Crystal & Space group & System & experimental value & Functional & Remark & Result \\
\hline
SnHgPb$_{4}$Te$_{6}$ & P$\bar{3}$m1, No. 164 & - & - & DFT (PBEsol) & doubtful: the gap is so narrow that the bands may be crossed or inverted & calculated band gap 0.14 eV \\
Cr$_{3}$WO$_{12}$ & Pmm2, No. 25 & constrained to the WRe$_{3}$O$_{12}$ lattice & - & rVV10 & - & mean distance to the nearest neighbour 1.776 Å; mean distance from the Cr site to its 5 nearest neighbours 1.863 Å \\
AuCeSb$_{2}$ & P4/nmm, No. 129 & - & - & DFT-LDA & doubtful & density of states within about 0.2 eV of the Fermi level 1.352 states/eV per atom; spin polarisation near the Fermi level 64.02 % \\
LuTiSO6 & P312 & - & - & r2SCAN meta-GGA & - & density of states within about 0.2 eV of the Fermi level 0.480 states/eV per atom \\
Zr$_{2}$Sn$_{2}$SSe$_{7}$ & P3m1, No. 156 & - & - & DFT-LDA & doubtful: it includes the strain energy of another functional's geometry & formation energy -0.87 eV per atom \\
Sc2ZnSi & P4/mmm & - & - & AM05 & - & density of states within about 0.2 eV of the Fermi level 0.678 states/eV per atom; mean Fermi velocity 2.946 10⁵ m/s \\
GaMnCa$_{2}$O$_{5}$ & Cc, No. 9 & - & - & PBE+U & - & lattice constant a 16.00 Å; lattice constant b 5.627 Å; lattice constant c 5.389 Å; β of the conventional cell 109.7 ° \\
Sn$_{2}$CaPbO$_{6}$ & P4/mmm, No. 123 & - & - & MACE-MPA-0 (machine-learned potential) & - & elastic constant C44 71.85 GPa; Poisson's ratio (Hill average) 0.270; longitudinal speed of sound in a polycrystal 6.030 km/s; transverse speed of sound in a polycrystal 3.387 km/s; elastic Debye temperature 469.4 K \\
GeSi$_{3}$ & Pm, No. 6 & (001) biaxial strain, ε$_{∥}$ = -4.5%, ε$_{⊥}$ = 0 & - & MACE-MPA-0 (machine-learned potential) & - & energy relative to the unstrained cell 61.98 meV/atom; mean in-plane stress, positive in tension -11.64 GPa \\
Al5NP4 & R3m & - & - & MACE-MPA-0 (machine-learned potential) & - & volume 18.6 Å³ per atom \\
CdGeS$_{2}$ & I4/mcm, No. 140 & biaxial ε$_{∥}$ = +1.2%, (001) plane & - & DFT (PBE) & doubtful: it includes the strain energy of another functional's geometry & energy relative to the unstrained cell -4.728 meV/atom \\
AlCo$_{8}$Nb$_{3}$ & R3m, No. 160 & - & - & DFT (PBEsol) & doubtful: it includes the strain energy of another functional's geometry & formation energy -0.23 eV per atom \\
Ta$_{3}$Se$_{2}$S$_{4}$ & - & free-standing 2D crystal, constrained to the Mo$_{3}$Se$_{2}$S$_{4}$ lattice & - & DFT (PBE) & - & density of states within about 0.2 eV of the Fermi level 0.764 states/eV per atom \\
InCdScO$_{4}$ & R3m, No. 160 & - & - & DFT (PBEsol) & - & volume 13.6 Å³ per atom \\
Zn$_{2}$MgS$_{2}$Se & P3m1, No. 156 & - & - & revPBE & - & hole mass (harmonic mean over directions) 0.387 m_e; shear modulus (Hill average) 25.24 GPa; Young's modulus (Hill average) 65.81 GPa; elastic constant C11 96.63 GPa; elastic constant C12 38.85 GPa \\
TiHf$_{2}$Se$_{6}$ & - & free-standing 2D crystal, uniaxially strained in-plane by +2%, normal to a shortest lattice vector & - & DFT-LDA & doubtful & density of states within about 0.2 eV of the Fermi level 0.116 states/eV per atom \\
Sn3P4 & P63/m & - & - & PET-MAD-S 1.6 (machine-learned potential) & - & volume 29.7 Å³ per atom \\
NaCl-type SrSe & - & -1.2% [001] uniaxial strain & - & GLLB-SC & doubtful & electron effective mass 0.41 electron masses \\
GaAl5As6 & Pmm2 & - & - & DFT (PBEsol) & - & volume 22.9 Å³ per atom \\
AuRb & Pm$\bar{3}$m, No. 221 & constrained to the CsAu lattice & - & DFT (PBE) & - & mean distance to the nearest neighbour 3.784 Å; mean distance from the Rb site to its 8 nearest neighbours 3.784 Å \\
GeSi3O8 & C2/m & +1.5% biaxial strain in the (010) plane & - & HSE06 hybrid DFT & - & calculated band gap 5.42 eV \\
PbSn$_{2}$Si & Pmm2, No. 25 & +1.5% [010] uniaxial strain & - & PET-OMAD-S (machine-learned potential) & - & energy relative to the unstrained cell 1.107 meV/atom; uniaxial stress, positive in tension 0.737 GPa \\
Ti$_{2}$GeSi$_{3}$ & C222, No. 21 & -0.75% [001] uniaxial strain & - & DFT (PBE) & - & energy relative to the unstrained cell 0.927 meV/atom; uniaxial stress, positive in tension -2.660 GPa \\
PtSnS$_{2}$Se$_{2}$ & P3m1, No. 156 & - & - & optB88-vdW & - & volume 23.3 Å³ per atom \\
Ca$_{2}$Mg$_{4}$PBi$_{3}$ & Cm, No. 8 & - & - & DFT-LDA & doubtful; without LO-TO splitting & highest zone-center phonon 307 cm⁻¹ \\
Mg2Zn4Se3Te3 & P3m1 & - & - & DFT (PBEsol) & - & volume 26.5 Å³ per atom \\
TiHfSr$_{2}$O$_{6}$ & P4/mmm, No. 123 & P4/mmm ordered phase, 33% dissimilar pairs & - & PET-MAD-S 1.6 (machine-learned potential) & - & energy relative to the Fm-3m order 14.75 meV/atom \\
AlB$_{12}$C$_{2}$ & R$\bar{3}$m, No. 166 & - & - & DFT (PBEsol) & - & density of states within about 0.4 eV of the Fermi level 0.134 states/eV per atom \\
osbornite (TiN) & - & - & volume = 9.49 Å³/atom (diffraction) & DFT (PBE) & - & volume 9.6 Å³ per atom \\
TiNbSiGe & Pmm2 & -2% biaxial strain in the (001) plane & - & DFT (PBE) & - & density of states within about 0.2 eV of the Fermi level 0.548 states/eV per atom; energy relative to the unstrained cell 13.68 meV/atom; mean in-plane stress, positive in tension -6.919 GPa \\
NbAlPb$_{2}$O$_{6}$ & Pmm2, No. 25 & biaxial ε$_{∥}$ = -0.75%, (001) plane & - & DFT-LDA & - & hole mass (harmonic mean over directions) 0.423 m_e; energy relative to the unstrained cell 1.530 meV/atom; mean in-plane stress, positive in tension -2.518 GPa \\
Ag3In4 & I4/mmm & - & - & DFT-LDA & - & density of states within about 0.2 eV of the Fermi level 0.324 states/eV per atom \\